DFT results

## Ag2 Hf1 Ta5 in P-4m2, tetragonal
DFT (PBEsol) results
atomic volume: 17.8 Å3/atom

## AcLaTl2Te3Se in Pm
DFT (PBEsol) results
atomic volume: 36.0 Å3/atom

## perovskite InCrO3
r2SCAN+rVV10 results
remark: not the ground state
atomic volume: 10.4 Å3/atom

## LaBrI2 in Cmcm, sheet, 1 layer
MACE-MPA-0+D3(BJ) (machine-learned potential) results
cleaving energy: 0.20 J/m2

## (10-10) Au3 Ca2 Zn6 surface in P-62m, hexagonal, 13.2 Å thick
DFT (PBEsol) results
calculated band gap: 0.00 eV

## Ag1 C1 F3 O3 S1 in R-3, rhombohedral, sheet, 2L
HSE06+D3(BJ) results
ionization energy: 8.07 eV

## (001) Si6 V2 W1 surface in C222, orthorhombic, 12.7 Å thick
optB86b-vdW results
average DOS within approximately ±0.2 eV of the Fermi level: 0.618 states/eV per atom
spin polarisation near the Fermi level: -12.41 %
largest atomic spin magnetic moment: 0.840 Bohr magnetons

## (100) Nb5 V1 surface in C2/m, monoclinic, 4.8 Å thick
r2SCAN+SOC results
work function φ: 3.64 eV

## C3 Ge2 Si3 in Amm2, orthorhombic, neutral C-site vacancy (VC) (site 2 of 2), 32-atom simulation cell
vdW-DF-cx results
average DOS within approximately ±0.4 eV of the Fermi level: 0.147 states/eV per atom

## Co2 Ir12 Ru1 in I4/m, tetragonal
PET-OMat-S (machine-learned potential) results
bulk modulus B0: 303 GPa

## Au2 Rh1 Y1 in P4/mmm, tetragonal, neutral Rh-site vacancy (VRh), 32-atom simulation cell
r2SCAN+SOC results
average DOS within approximately ±0.4 eV of the Fermi level: 0.317 states/eV per atom

## In2 Mg1 Sr2 in P4/mbm, tetragonal, Zn-on-In substitution (ZnIn), 1/12 substitution
r2SCAN meta-GGA results
remark: doubtful
average DOS within approximately ±0.4 eV of the Fermi level: 0.745 states/eV per atom

## ordered InP0.5Sb0.5 in P1, triclinic
r2SCAN50 results
calculated largest eigenvalue gap in the neighborhood of the Fermi level: 2.792 eV
calculated E_gap (HOMO-LUMO): 2.792 eV

## Ti3ZnC2 MAX phase
r2SCAN meta-GGA results
lattice parameter a: 3.064 Å
unit-cell edge length c: 18.53 Å
experimental value: a = 3.094, c = 18.721 Å (powder XRD)

## Si3 Zr5 in Fmmm, orthorhombic, Hf-on-Zr substitution (HfZr) (14-fold site), 1/20 substitution
DFT (PBEsol) results
energy of substitution: 0.14 eV

## Mg4 Pt1 Si2 in R-3m, rhombohedral
r2SCAN+SOC results
remark: doubtful: it includes the strain energy of another functional's geometry
heat of formation: -0.35 eV per atom

## Sr2SnI6 in R-3m, neutral H interstitial, 36-atom cell
DFT-LDA results
net magnetic moment of the simulation cell (spin only): 1 Bohr magnetons
largest atomic spin magnetic moment: 0.454 Bohr magnetons

## Co1 Cu1 S2, (11-20) film, roughly 12 angstroms thick, using the ordered phase's crystallographic axes, outermost cobalt atoms replaced by nickel
DFT-LDA results
work function φ: 5.40 eV

## (11-20) Cl1 H2 Y1 surface in P6/mmm, hexagonal, 7.6 Å thick
DFT-LDA results
EA: 3.78 eV

## NbV4W5 in P4/mmm, (110) surface, 8.7 Å film
HSE06 hybrid DFT results
calculated band gap: 0.00 eV

## lithium niobate-type magnesium titanate, W-on-Ti substitution (WTi), 1/8 substitution
TPSS results
spectral reflectance at 589 nm: 14.81 %
optical constant n at 589 nm: 2.251
589 nm extinction coefficient: 0.001
optical constant n at 193 nm: 2.200
193 nm extinction coefficient: 0.887

## (10-10) Al2 Rh1 surface in P-62m, hexagonal, 18.4 Å thick
HSE06 hybrid DFT results
work function φ: 4.66 eV

## (11-20) Fe2 La1 Si1 surface in R3m, rhombohedral, 5.9 Å thick
HSE06 hybrid DFT results
remark: doubtful: it includes the strain energy of another functional's geometry
surface energy σ: 1.19 J/m2

## Ca1 Cl3 In1 in Cmcm, orthorhombic, Pb-on-In substitution (PbIn), 1/6 substitution
DFT-LDA results
net magnetic moment of the simulation cell (spin only): 1 Bohr magnetons
largest atomic spin magnetic moment: 0.252 Bohr magnetons

## (110) ordered Ta0.5Nb0.5Ge2 surface in C2/m, monoclinic, 9.4 Å thick
r2SCAN+SOC results
work function φ: 4.80 eV

## Ag8 Sn1 in I4/mmm, tetragonal, Pb-on-Ag substitution (PbAg) (next to 10 Ag and 2 Sn), 1/24 substitution
r2SCAN+SOC results
remark: doubtful: it includes the strain energy of another functional's geometry
energy of substitution: 0.70 eV

## Bi3 S3 Sb1 Te3 in Cm, monoclinic
HSE06+D3(BJ) results
calculated largest eigenvalue gap in the neighborhood of the Fermi level: 0.821 eV
calculated E_gap (HOMO-LUMO): 0.821 eV

## Au4Ag5In, (100) film, about 7 Å thick (on the ordered crystal's own axes), with Pt for the outermost Ag
DFT-LDA results
remark: doubtful
work function φ: 5.39 eV

## Cs1 O4 Os1 Rb2 in I-4m2, tetragonal, Rh-on-Os substitution (RhOs), 1/4 substitution
r2SCAN meta-GGA results
remark: doubtful: the cells may differ in a second way, such as a distortion that only some of them made, so their differences needn't come from the stated change
energy of substitution: 1.18 eV

## Br6 Li2 Pd1 in P-31m, trigonal, sheet, 2L
HSE06+D3 results
calculated min. direct gap: 2.378 eV

## S1 Te1 Ti1 in P2/m, monoclinic, I-on-Te substitution (ITe), 1/8 substitution
HSE06+D3(BJ) results
energy of substitution: -0.46 eV

## La1 Mg4 Zn1 in Pmma, orthorhombic, neutral Mg-site vacancy (VMg) (next to 2 La, 8 Mg and 2 Zn), vs. pure elements, 24 atoms/cell
optB86b-vdW results
remark: doubtful: it includes the strain energy of another functional's geometry
formation energy E_f: 1.22 eV